ZrTaCo4 (F-43m), substitutional Y impurity at the Zr site, site fraction 1/4 | r²SCAN | density of states within about 0.4 eV of the Fermi level 1.008 states/eV per atom | spin polarisation near the Fermi level -0.51 % | net spin moment of the cell 19.22 μB | largest spin moment on one atom 1.460 μB
Cu3As2O8 (P-1), substitutional Bi impurity at the As site, site fraction 1/4 | r²SCAN (remark: not the ground state) | lattice constant a 5.208 Å | lattice constant b 5.523 Å | lattice constant c 6.371 Å | mean distance from the doped site to its 4 nearest neighbours 2.028 Å | change in volume per atom 2.876 %
BeP2 (C2/c), substitutional Cl impurity at the P site (site 1 of 5), site fraction 1/48 | TASK (remark: doubtful: the moment doesn't fit the electron count, so bands are partly filled on this k-mesh) | net spin moment of the cell 0.987 μB | largest spin moment on one atom 0.184 μB
Sc2CSe (R3m) | GLLB-SC | theoretical smallest direct gap 1.878 eV
YbBr2 (Pbcn) | r²SCAN (remark: doubtful) | lattice constant a 6.605 Å | lattice constant b 8.157 Å | lattice constant c 7.269 Å [expt.: a = 6.677, b = 8.167, c = 7.319 Å (single crystal, 293 K, single-crystal X-ray diffraction, on the paper's own axes)]
BaMgAuAg (R3m), neutral vacant Mg site, supercell size: 32 atoms | r²SCAN | density of states within about 0.4 eV of the Fermi level 0.465 states/eV per atom
Cr3AgO8 (P-1), substitutional Mo impurity at the Cr site (6-fold site), site fraction 1/9 | r²SCAN+rVV10 | net spin moment of the cell 9 μB | largest spin moment on one atom 2.422 μB
Sb6S4Se2Te3, neutral vacant Sb site (site 5 of 6) in a sheet, supercell size: 30 atoms | PBEsol | height between the outermost atoms 7.144 Å | mean outward shift of the defect site's first shell of neighbours -0.364 Å | largest shift of a host atom 2.130 Å
TaSn2 (I4/mcm), (101) surface, 8.6 Å film | r²SCAN | mean distance to the nearest neighbour 2.782 Å | distance between the film's outermost nuclei 7.192 Å | shortest distance between two atoms 2.684 Å
ScAlO3 perovskite, substitutional Mn impurity at the Al site, site fraction 1/8 | r²SCAN+rVV10 | net spin moment of the cell 4 μB | largest spin moment on one atom 3.363 μB
BaN6 (010) surface (P2_1/m), t_film = 4.3 Å | LDA | ionization potential 6.01 eV
CaTlBr3 (P2_1/m) | TASK (remark: doubtful) | hole mass (harmonic mean over directions) 1.157 m_e